Calculated properties

K2NaCu2Cl6 [C2/m]
functional: r2SCAN+U+rVV10
DOS(EF): 0.45 per eV per atom

ordered Ba0.5Ca0.5Te2 [No. 125]
functional: r2SCAN+rVV10
Pugh's ductility index (B/G): 1.70
longitudinal elastic wave velocity (vl): 3.47 km s⁻¹
shear sound velocity: 1.99 km s⁻¹
average acoustic velocity: 2.21 km s⁻¹
Debye temperature (ΘD): 202 K
minimum lattice contribution to the thermal conductivity: 0.39 W/(m·K)

TiVTe4 [No. 12]
functional: r2SCAN+rVV10
avg. Bader vol. (Ti): 10.8 Å3
avg. Bader vol. (V): 11.7 Å3
avg. Bader vol. (Te): 34.3 Å3

CaYAgSe3 [No. 11]
functional: r2SCAN
electron effective mass at 4° from the a axis: 0.32 mₑ
me* along b: 0.34 mₑ
electron effective mass at 4° from c*: 1.9 mₑ

YBi2RuO8 [No. 65]
functional: r2SCAN
magnetic moment per atom: 0.00 Bohr magnetons per atom

TiPt6Sn [P4/mmm]
functional: r2SCAN
remark: metallic, and in good metals electrons carry most of the heat
Pugh's ductility index (B/G): 2.96
longitudinal elastic wave velocity (vl): 4.38 km s⁻¹
shear sound velocity: 2.11 km s⁻¹
average acoustic velocity: 2.38 km s⁻¹
Debye temperature (ΘD): 283 K
minimum lattice contribution to the thermal conductivity: 0.76 W/(m·K)

Sc3Pd4P4 [Immm]
functional: r2SCAN
mean atomic volume: 15.7 Å3/atom

La2NiP [Cmcm]
functional: r2SCAN+rVV10
reflectance at 450 nm: 38 %
reflectance at 550 nm: 42 %
reflectance at 633 nm: 41 %
reflectance at 650 nm: 41 %

BaHoAgSe2S [Cmcm]
functional: r2SCAN+rVV10
formation energy from the elements: -1.87 eV atom⁻¹

La3CuAg2 [No. 123]
functional: r2SCAN
position of the reflectivity dip: 570 nm
reflectance at the dip: 48 %

AgAu [No. 51]
functional: r2SCAN
ωp: 8.20 eV
√⟨v_F²⟩: 13.5 ×10⁵ m/s
ρλ: 10.1 ×10⁻¹⁶ Ω m²
minimum unscreened plasma frequency: 7.89 eV
ħω_p (max): 8.38 eV
ρλ product along the best axis: 9.73 ×10⁻¹⁶ Ω m²
observed: Au0.5Ag0.5 (alloy, Fm-3m): plasma energy 9.02 eV (film, Drude term of a Drude plus two-critical-point model)

δ-CaTeO3
functional: r2SCAN+rVV10
11 component of the elastic stiffness tensor in Voigt notation: 52.1 GPa
12 component of the elastic stiffness tensor in Voigt notation: 22.0 GPa
13 component of the elastic stiffness tensor in Voigt notation: 24.8 GPa
22 component of the elastic stiffness tensor in Voigt notation: 94.5 GPa
23 component of the elastic stiffness tensor in Voigt notation: 10.4 GPa
33 component of the elastic stiffness tensor in Voigt notation: 33.7 GPa

Tl2CoBr4 [No. 11]
functional: r2SCAN+U+rVV10
conduction-band effective mass at 20° from the c axis: 4.2 mₑ
me* along b: 11 mₑ
me* at 20° from the (100) plane normal: 16 mₑ

La6As3TeS2 [No. 12]
functional: r2SCAN+rVV10
bare conduction-electron plasma energy Ep: 3.78 eV
smallest principal value of unscreened ħω_p: 3.58 eV
lowest plasmon energy ħω_pl: 1.45 eV
width of the transparency window above the plasmon: 0.48 eV
total solar absorptance of an opaque surface: 59 %
fraction of daylight transmitted by a 10-nm-thick film: 63 %

BiNbO4 [No. 88]
functional: r2SCAN
avg. Bader vol. (Bi): 16.1 Å3
avg. Bader vol. (Nb): 10.1 Å3
avg. Bader vol. (O): 13.5 Å3

Ni4AuGa3 [No. 123]
functional: r2SCAN
11 component of the elastic stiffness tensor in Voigt notation: 259 GPa
12 component of the elastic stiffness tensor in Voigt notation: 113 GPa
13 component of the elastic stiffness tensor in Voigt notation: 166 GPa
33 component of the elastic stiffness tensor in Voigt notation: 200 GPa
44 component of the elastic stiffness tensor in Voigt notation: 83.2 GPa
66 component of the elastic stiffness tensor in Voigt notation: 17.8 GPa

C6H22N4O16P4Zn4 [No. 2]
functional: r2SCAN+rVV10
energy above the hull (EAH): 71 meV/atom
E_coh per atom: 4.38 eV atom⁻¹
density: 2.74 g/cm³

CaFeF4 [No. 140]
functional: r2SCAN+U
density-of-states mass of conduction electrons: 4.6 mₑ
300 K effective density of conduction-band states NC: 2.5e+20 cm⁻³
energy separation to the next conduction band of the same spin: 0.32 eV
density-of-states mass md* for holes: 33 mₑ
valence-band effective DOS at room temperature: 4.8e+21 cm⁻³
energy offset ΔE to the next same-spin valence band: 1.33 eV

YMg4Pd2 [No. 136]
functional: r2SCAN
resistivity × MFP, worst axis: 15.1 ×10⁻¹⁶ Ω m²

Pd8Au2Al [No. 12]
functional: r2SCAN
bare conduction-electron plasma energy Ep: 4.27 eV
smallest principal value of unscreened ħω_p: 3.73 eV
LSPR quality factor −ε′/ε″ (λ = 633 nm): 0.56
total solar absorptance of an opaque surface: 32 %
fraction of daylight transmitted by a 10-nm-thick film: 25 %
hyperbolic window width: 0.00 eV

La2CoRh4P3 [P-4m2]
functional: r2SCAN
avg. Bader charge (La): 1.58 e
avg. Bader charge (Co): 0.26 e
avg. Bader charge (Rh): -0.47 e
avg. Bader charge (P): -0.52 e

ordered LaGa2.5Al1.5 [No. 72]
functional: r2SCAN
mean atomic volume: 20.6 Å3/atom

NaLaPo2 [No. 166]
functional: r2SCAN shifted to the HSE06 gap + SOC
long-wavelength limit of the optical refractive index n∞: 2.83
electronic contribution to the dielectric constant: 8.02
refractive index at 589 nm: 4.05
birefringence Δn at long wavelengths: 0.199
birefringence at 589 nm: 0.713
photon energy hν at the 1 per micron onset of direct absorption: 2.02 eV

Bi3NbO7 [C2221]
functional: r2SCAN
effective electron mass in the c direction: 0.48 mₑ
electron mass parallel to the a-axis: 1.2 mₑ
me* along b: 1.3 mₑ

AuO [No. 14]
functional: r2SCAN+rVV10
in-plane electron effective mass: 2.1 mₑ
density-of-states mass of conduction electrons: 3.6 mₑ
300 K effective density of conduction-band states NC: 1.7e+20 cm⁻³
energy of the next conduction band above the lowest one: 0.60 eV
mh: 0.68 mₑ
hole mass mh along the layers: 0.55 mₑ

HfNiRhGa [F-43m]
functional: r2SCAN
ωp: 2.47 eV
√⟨v_F²⟩: 2.98 ×10⁵ m/s
ρλ: 26.3 ×10⁻¹⁶ Ω m²

SrHf(PO4)2 [No. 12]
functional: r2SCAN
hafnium 5d occupation number per atom: 1.7
occupied Hf 5d band centre relative to the VBM: -4.13 eV
phosphorus 3p occupation number per atom: 1.0
occupied P 3p band centre relative to the VBM: -4.89 eV
oxygen 2p occupation number per atom: 5.0
occupied O 2p band centre relative to the VBM: -2.64 eV

Ta5GeB2 [No. 140]
functional: r2SCAN
11 component of the elastic stiffness tensor in Voigt notation: 485 GPa
12 component of the elastic stiffness tensor in Voigt notation: 129 GPa
13 component of the elastic stiffness tensor in Voigt notation: 148 GPa
33 component of the elastic stiffness tensor in Voigt notation: 426 GPa
44 component of the elastic stiffness tensor in Voigt notation: 183 GPa
66 component of the elastic stiffness tensor in Voigt notation: 151 GPa

Hf3Co4Ge2Si2 [Immm]
functional: r2SCAN
fractional change in magnetic moment per fractional change in volume: 4.54
bulk modulus under hydrostatic loading: 179 GPa

Fr2NpCl6 [No. 225]
functional: r2SCAN+rVV10
shortest Np–Cl bond length: 2.61 Å
shortest Fr–Cl bond length: 3.75 Å

Na3BiHg2O6 [No. 12]
functional: r2SCAN shifted to the HSE06 gap
computed onset energy in excess of the band gap Eg: 0.60 eV
photon energy hν at the 10 per micron onset of direct absorption: 3.05 eV
direct absorption coefficient at 589 nm: 1.2 per μm
photovoltaic efficiency limit of a 0.5 μm film from direct optical transitions: 16.6 %

RuO2 [P42/mnm]
functional: r2SCAN
resistivity × MFP, worst axis: 20.5 ×10⁻¹⁶ Ω m²